Simulation summary

revTPSS gives the neutral indium vacancy (V<sub>In</sub>) (site 1 of 2) in InAl<sub>2</sub>N<sub>3</sub> (space group Cm) (36-atom cell, from the pure elements) (remark: doubtful: it includes the strain energy of another functional's geometry) a defect formation enthalpy ΔH<sub>f</sub> of 5.53 eV. optB88-vdW predicts that the neutral nitrogen vacancy (V<sub>N</sub>) in a sheet of boron nitride (under +1.6% of biaxial strain in its plane, 32-atom cell) has a conduction band minimum below the vacuum level of 2.87 eV. EAM (force field) predicts that the (111) surface of Cu (space group Fm-3m) (12.4 Å film) has an E<sub>surf</sub> of 1.24 J m-2. As measured, Cu (Fm-3m) has a mean surface energy of 1.725 J/m² (crystal-vapour). PBE+D3(BJ) predicts that ordered In<sub>0.5</sub>Ga<sub>0.5</sub>Bi (0 0 1) (space group P-4m2) (4.8 Å film) (remark: doubtful: it includes the strain energy of another functional's geometry) has an E<sub>surf</sub> of 0.46 J m-2. PET-MAD-S 1.6 (machine-learned potential) gives fluorite cadmium(II) fluoride (1 1 0) (9.5 Å film) an E<sub>surf</sub> of 0.73 J m-2. SevenNet-0 (machine-learned potential) gives the (001) surface of rutile HfO2 (space group P42/mnm) (8.1 Å film) an E<sub>surf</sub> of 1.94 J m-2. DFT (PBE) gives ZB indium(III) phosphide an incompressibility of 60 GPa. Experimentally, it has a bulk modulus of 71 GPa (from measured elastic constants). DFT-LDA gives a niobium substitutional on tungsten (Nb<sub>W</sub>) in WMoS<sub>2</sub>Te<sub>2</sub> (space group P3m1) (1 in 4) (remark: doubtful: it includes the strain energy of another functional's geometry) a substitution energy of -1.38 eV. DFT (PBE) gives the (010) surface of M'-YTaO4 (space group P2/c) (16.3 Å film) a conduction band minimum below the vacuum level of 3.31 eV. SevenNet-0 (machine-learned potential) predicts that the (10-10) surface of LiC6 (space group P6/mmm) (11.2 Å film) has an E<sub>surf</sub> of 3.19 J m-2. PET-MAD-S 1.6 (machine-learned potential) gives Zr6CN5 (space group C2/m) a Debye temperature Θ<sub>D</sub> from the average sound velocity of 641.9 K. DFT (PBE) predicts that a sulfur substitutional on selenium (S<sub>Se</sub>) in NaCl-type lanthanum monoselenide (1 in 16) has a substitution energy of -0.28 eV. r2SCAN meta-GGA predicts that the neutral carbon vacancy (V<sub>C</sub>) (site 1 of 6) in PbSi<sub>5</sub>C<sub>6</sub> (space group P3m1) (36-atom cell, from the pure elements) (remark: doubtful: it includes the strain energy of another functional's geometry) has a defect formation enthalpy ΔH<sub>f</sub> of -1.91 eV. PBE0@PBE predicts that AgBiSCl<sub>2</sub> (1 0 0) (space group Cmcm) (6.0 Å film) has a calculated E<sub>g</sub>^dir of 3.690 eV. DFT (PBEsol) gives the (0001) surface of ScAl2N3 (space group P-3m1) (12.7 Å film) (remark: doubtful: it includes the strain energy of another functional's geometry) an E<sub>surf</sub> of 0.90 J m-2. DFT (PBE) predicts that Nb<sub>2</sub>W (0 0 1) (space group Fmmm) (20.6 Å film) has a workfunction of 4.49 eV.